Measurements on KIO3 (P1) find a static permittivity of 16.9 (at 2 MHz). At the DFT-r2SCAN level, orthorhombic potassium iodate (Pna2_1) shows a static dielectric constant of 8.3.

At the DFT-r2SCAN level, tetragonal YBiV2O8 (I-4) shows a static dielectric constant of 38.4.

At the DFT-r2SCAN level, orthorhombic TiPN3 (Amm2) shows a static dielectric constant of 25.5.

According to DFT-HSE06, monoclinic thallium(I) carbonate (C2/m) has a static dielectric constant of 12.3.

According to r2SCAN+rVV10, RbKPdTe2 (Imm2) has a static dielectric constant of 9.3.

According to DFT-HSE06, delafossite silver aluminum oxide (R-3m) has a static dielectric constant of 9.7.

At the DFT-r2SCAN level, orthorhombic Al4As2O9 (Pbam) shows a static dielectric constant of 8.6.

In the lab, LaOCl (P4/nmm) shows a static permittivity of 10.8 (nanostructure, along c). According to DFT-r2SCAN, matlockite-type lanthanum oxychloride has a static dielectric constant of 15.2.

At the r2SCAN+rVV10 level, monoclinic KI3Cl2 (C2) shows a static dielectric constant of 7.7.

At the DFT-r2SCAN level, orthorhombic Mg2WRe2O12 (Pbcn) shows a static dielectric constant of 4.7.

At the DFT-r2SCAN level, hexagonal sodium peroxide (P6_3/mmc) shows a static dielectric constant of 6.2.

At the DFT-r2SCAN level, orthorhombic Be7SiN6 (Pmn2_1) shows a static dielectric constant of 13.2.

At the DFT-r2SCAN level, BaZnSiO4 (I-4) shows a static dielectric constant of 8.6.

According to DFT-r2SCAN, NaLi3Zr2N4 (P3m1) has a static dielectric constant of 35.8.

At the r2SCAN+rVV10 level, monoclinic KNaTiO3 (C2/c) shows a static dielectric constant of 10.1.

According to DFT-r2SCAN, orthorhombic sodium rhodanide (Pmn2_1) has a static dielectric constant of 4.9.